Computed values

- Ta [Im-3m], (110) surface, 7.0 Å film: PET-MAD-S 1.6 (machine-learned potential) specific surface energy 2.6 J/m2; vs expt.: Ta (bcc, Im-3m): mean surface energy 2.8 J/m²
- rock-salt niobium monocarbide: PBE average DOS within approximately ±0.4 eV of the Fermi level 0.356 states/eV per atom
- beta-Ga2Se3 [Cc], neutral Ga vacancy (site 1 of 2), 30-atom cell, Ga-rich: PET-OMat-S (machine-learned potential) formation energy E_f 2.7 eV
- Pb3SSeTe [P3m1]: PET-MAD-S 1.6 (machine-learned potential) volume per atom 30 Å³/atom
- AlInS3 [R-3], Ga_Al, 1 of 6 replaced: PBE a-axis length 6.355 Å, c lattice constant 17.32 Å, average nearest-neighbor distance at the 6-coordinate dopant site 2.480 Å, volume change per atom 0.542 %
- BiSbS3 [R3m], 2D sheet, 2-layer slab: PBE+D3(BJ) energy of cleavage 0.4 J/m2
- (001)-oriented Zr2N2O surface [Pnma], t_film = 4.2 Å: PBEsol average nearest-neighbor distance ⟨dNN⟩ 1.967 Å, height difference between the highest and lowest nuclei in the film 3.509 Å, minimum atomic pair distance r_min 1.942 Å
- RhNiAs2Se6 [C2]: LDA (VWN) average DOS within approximately ±0.4 eV of the Fermi level 0.474 states/eV per atom
- L10 PtZn [P4/mmm], (110) surface, 14.2 Å film: revPBE average DOS within approximately ±0.2 eV of the Fermi level 0.287 states/eV per atom
- (11-20)-oriented In4NAs3 surface [R3m], t_film = 10.2 Å: LDA ionization potential 5.1 eV
- CdSnO3 (cadmium metastannate) [C2/m], Ga_Cd, 1 of 6 replaced: PBEsol calculated largest gap near EF 0.572 eV, calculated E_gap (HOMO-LUMO) 0.000 eV; vs expt.: undoped CdSnO3 (Pnma): optical gap 3.0 eV (at an unstated temperature)
- ordered In0.6Ga0.4P0.6As0.4 [Cm]: HSE06@PBE calculated bandgap 0.9 eV
- AgAuO [Cmme], neutral Ag vacancy, 24-atom cell: PBEsol average outward displacement of the defect's nearest neighbors -0.388 Å, largest atomic shift in the host crystal 0.393 Å
- ordered W0.5Mo0.5Se0.5Te1.5 [P3m1], Mo_Se (q = 0), 24-atom cell, chemical potentials of the pure elements: LDA (remark: doubtful: it includes the strain energy of another functional's geometry) formation energy E_f 5.0 eV
- GeSb2STe3 [R3m]: LDA (remark: doubtful: the gap is so narrow that the bands may be inverted) me* 0.14 m₀
- (100)-oriented PdPtGeSi surface [Pmn21], t_film = 5.4 Å: PBE average nearest-neighbor distance ⟨dNN⟩ 2.434 Å, height difference between the highest and lowest nuclei in the film 3.674 Å, minimum atomic pair distance r_min 2.387 Å
- ordered HfTi2Ta0.5Nb0.5O8 [Imm2]: MACE-MPA-0 (machine-learned potential) E_f -3.2 eV atom⁻¹
- Ni4Pd2Fe [C2/m]: PBEsol average DOS within approximately ±0.2 eV of the Fermi level 1.233 states/eV per atom, spin polarization near EF -73.53 %, highest spin moment of any atom 2.910 Bohr magnetons
- (111)-oriented L12 FePd3 surface [Pm-3m], t_film = 11.0 Å: r2SCAN highest spin moment of any atom 3.523 Bohr magnetons
- (100)-oriented ordered Hf0.5Ti0.5O2 surface [P-421m], t_film = 9.3 Å: PBE ionization potential 7.5 eV
- Ta3CN2 [Amm2], Bi_Ta (3-fold site), dopant: Bi, 8.33%: PBE average DOS within approximately ±0.4 eV of the Fermi level 0.295 states/eV per atom
- ordered Ga0.2Al0.8Sb [Imm2]: PBE+D3 calculated bandgap 0.9 eV; vs expt.: Ga0.2Al0.8Sb (alloy, F-43m): band gap 1.49 eV (300 K, cast ingot, p-type 8.6e17 to 2.8e18 cm-3, optical)
- Pd3PtZr4Si2Ge2 [Pm]: PBE theoretical density 8.807 g/cm^3, average nearest-neighbor distance ⟨dNN⟩ 2.610 Å, a-axis length 6.704 Å, lattice constant b 3.948 Å, c lattice constant 7.699 Å, conventional-cell β 90.14 deg
- ordered In0.8Al0.2As [Cm], As_In (q = 0) (site 3 of 4), 30-atom simulation cell: PBE average outward displacement of the defect's nearest neighbors -0.029 Å, largest atomic shift in the host crystal 0.036 Å